DFT results

Experiment gives Cu2MgS4Si (Pmn21) an optical gap of 3.2 eV (at an unstated temperature, by diffuse reflectance). r²SCAN predicts that Cu2MgS4Si (No. 121) has a calculated direct band gap of 2.077 eV.